Computed values

Compound, Space group, System, Theory, Remark, Result, measured
orthorhombic lead(II) zirconate, "Amm2, No. 38", -, GGA-PBE, -, unit-cell edge length a 4.165 Å; cell length b 5.926 Å; cell parameter along the c axis 6.080 Å; mass density 7.666 g/cm³; mean NN distance 2.113 Å; shortest center-to-vertex distance in the Pb coordination polyhedron 2.381 Å, "a = 4.134, b = 5.89, c = 5.897 Å (diffraction, on the paper's own axes); PbZrO3 (Pbam): density 8.3 g/cm³"
quartz-type BPO4, P3121, -, DFT-LDA, without LO-TO splitting, maximum zone-center phonon frequency (no LO-TO splitting) 1276 cm^-1, -
trigonal AlB3N2As2, "P3m1, No. 156", -, GFN1-xTB (tight binding), -, stiffness matrix element C44 84.15 GPa, -
cubic TiWCu4 intermetallic, "F-43m, No. 216", -, SCAN, -, magnetic moment 0.46 Bohr magnetons per atom, -
CoPtPdMn, Pmmm, -, GGA-PBE, -, maximum first-shell bond length around cobalt 2.724 Å, -
rock-salt ZrN, Fm-3m, +0.75% uniaxial strain along [001], MACE-MPA-0 (machine-learned potential), without LO-TO splitting, maximum zone-center phonon frequency (no LO-TO splitting) 414 cm^-1, -
δ′-LiAl3, Pm-3m, -, r2SCAN+D3(BJ)-ATM, without LO-TO splitting, maximum zone-center phonon frequency (no LO-TO splitting) 386 cm^-1, -
Mg3CdZn2O6, P3m1, -1% uniaxial strain along [11-20], GGA-PBE, -, harmonic mean of the directional hole effective masses 0.828 m_e; strain energy E_s 0.465 meV atom⁻¹; stress along the uniaxial loading direction (positive for tension) -1.093 GPa, -
SnSi2C3, Cm, -, GGA-PBE, -, harmonic mean of the directional hole effective masses 0.449 m_e; G_VRH 132.3 GPa; Young's modulus (Voigt–Reuss–Hill average) 317.1 GPa, -
TiSi, Cmmm, -, GGA-PBEsol, -, mean atomic volume 14.2 Å^3/atom, -
Cd6Te5Se, P31m, +1.6% biaxial strain in the (0001) plane, GGA-PBE, -, lattice strain perpendicular to the (0001) planes -1.182 %, -
orthorhombic gallium aluminum phosphide Ga5AlP6, "C222, No. 21", "biaxially strained by +2.4% in the (001) plane, cell otherwise fixed", PBEsol+D3(BJ), -, harmonic mean of the directional hole effective masses 0.226 m_e; strain energy E_s 13.94 meV atom⁻¹; mean in-plane stress σ_∥ (positive = tensile) 4.476 GPa, -